DFT results

* Bi₂S₂Te (R-3m), free-standing 2D crystal, 3L: r²SCAN+rVV10 cleavage energy Ecl 0.3 J/m^2
* Fe3Al (Fm-3m), Au substituting for Fe (next to 8 Fe), 1 in 24: MACE-MPA-0 (machine-learned potential) energy of substitution 1.3 eV
* L12 Rh₃Ti, Bi-for-Ti substitution, dopant: Bi, 11.1%: DFT (r2SCAN) unit-cell edge length a 3.842 Å, average bond length at the dopant site (12 nearest neighbors) 2.790 Å, change in average atomic volume 1.660 %
* MgRh2Zn2 (P4/mbm), (100) surface, 13.8 Å film: MS-PBEl work function Φ 4.2 eV
* (101)-oriented Ga₂V₆C surface (I4/mmm), 8.8 Å thick: SG4 density of states within about 0.2 eV of the Fermi energy 0.874 states/eV per atom
* TaHf₂Se₃Te₃ (Cm), neutral Ta-on-Hf antisite defect (next to 2 Se and 4 Te), pure-element reservoirs, 27-atom supercell: optB88-vdW (remark: doubtful: it includes the strain energy of another functional's geometry) energy of formation 2.0 eV
* BaCa2Mg9 (C2/m): DFT (PBEsol) density of states within about 0.4 eV of the Fermi energy 0.645 states/eV per atom
* KFeAgF6 (C2): hybrid DFT (HSE06) largest local magnetic moment (spin contribution) 4.204 Bohr magnetons
* Al₂Pd₅Y (Fmmm), Ni-for-Al substitution, 1/8 substitution: N12 density of states within about 0.4 eV of the Fermi energy 0.411 states/eV per atom
* bowieite (Rh₂S₃), (010) face, 6.0 Å thick: hybrid DFT (HSE06) calculated minimum direct energy gap 0.503 eV [observed: bulk Rh2S3 (Pbcn): band gap = 0.8 eV (300 K, thermal activation)]
* Nb₅ScHf₂C₈ (P1), dopants on nearby sites: r²SCAN+SOC (remark: doubtful: it includes the strain energy of another functional's geometry) pair interaction energy E_int (negative values indicate attraction) -0.085 eV
* Ti6Nb3FeCo2 (Cmmm): PET-OMat-S (machine-learned potential) V/N 15 Å³/atom
* CaGe₂P₂ (R-3m), Sb-for-Ge substitution, 1/14 substitution: r²SCAN+rVV10 unit-cell edge length a 3.840 Å, c-axis lattice parameter 24.39 Å, average bond length at the dopant site (3 nearest neighbors) 2.616 Å, change in average atomic volume 1.700 %
* (100)-oriented ZnHgBeS₃ surface (Imm2), 7.4 Å thick: hybrid DFT (HSE06) calculated minimum direct energy gap 2.285 eV
* (010)-oriented Sn₄NiLa₂ surface (Amm2), 6.8 Å thick: MACE-MPA-0 (machine-learned potential) surface energy γ 0.9 J/m^2
* BiCoLa₃ (R-3m), In-for-Bi substitution, 1/7 substitution: DFT (r2SCAN) energy of substitution 0.8 eV
* (100)-oriented NbHfLaN₃ surface (P2₁/m), 11.1 Å thick: HSE03 work function Φ 3.1 eV
* BiAg₃O₄ (P-43n): WC density of states within about 0.4 eV of the Fermi energy 0.461 states/eV per atom
* (11-20)-oriented CuPdSr₂As₂ surface (P-6m2), 6.3 Å thick: r²SCAN+rVV10 density of states within about 0.2 eV of the Fermi energy 0.717 states/eV per atom
* (110)-oriented SnMoTi surface (I4/mmm), 8.9 Å thick: r²SCAN+D3(BJ) (remark: doubtful: it includes the strain energy of another functional's geometry) surface energy γ 2.0 J/m^2
* InAgBaP₂ (C2/m): DFT (LDA) calculated gap between the highest occupied and lowest unoccupied levels 0.000 eV
* (0001)-oriented Sc₃YMg₃ surface (P6₃/m), 5.2 Å thick: DFT (LDA) density of states within about 0.2 eV of the Fermi energy 2.050 states/eV per atom
* dhcp FeH (P6₃/mmc), Co-for-Fe substitution (site 1 of 2), dopant: Co, 25%: DFT (r2SCAN) unit-cell edge length a 2.631 Å, c-axis lattice parameter 8.856 Å, average bond length at the dopant site (6 nearest neighbors) 1.793 Å, change in average atomic volume -2.806 %
* Ti₂O₃ (Immm), N-for-O substitution (site 1 of 2), 1/27 substitution: GFN1-xTB (tight binding) density of states within about 0.4 eV of the Fermi energy 1.325 states/eV per atom
* Cu4InSb (F-43m), neutral Cu-on-In antisite, 24-atom cell: mBEEF calculated gap between the highest occupied and lowest unoccupied levels 0.000 eV
* BaMn3As3 (P63/m): DFT (PBEsol) formation energy from the elements -0.5 eV per atom
* YCaPS (R3m): DFT (PBEsol) elastic stiffness coefficient c33 120.2 GPa, elastic stiffness coefficient c44 56.14 GPa, VRH Poisson's ratio 0.218, polycrystalline longitudinal sound velocity 6.205 km s⁻¹, S-wave velocity of the polycrystalline material 3.724 km s⁻¹, Debye temperature (elastic) 434.6 K
* Ti₃Hf₂C₄ (C2/m), O-for-C substitution (next to 1 Hf and 5 Ti), 1/12 substitution: DFT (PBEsol) density of states within about 0.4 eV of the Fermi energy 0.309 states/eV per atom
* Zr₄PN₂ (Cmcm), O-for-N substitution, 1/8 substitution: DFT (LDA) density of states within about 0.4 eV of the Fermi energy 0.476 states/eV per atom
* MgC₂ (P4₂/mnm), In-for-Mg substitution, 1/16 substitution: optB86b-vdW (remark: doubtful: the cell's symmetry or starting geometry may have kept it from a lower structure) calculated max. energy gap near EF 2.516 eV, calculated gap between the highest occupied and lowest unoccupied levels 0.000 eV
* Au2AgAlTe4 (I-42m), neutral Ag vacancy, 32-atom cell, from the pure elements: DFT (PBEsol) energy of formation 0.6 eV
* Cd2I3Br (Pm): MS-PBEl (remark: doubtful: it includes the strain energy of another functional's geometry) enthalpy of mixing ΔH_mix from the R-3m end members CdBr₂ and CdI₂ 4.499 meV per atom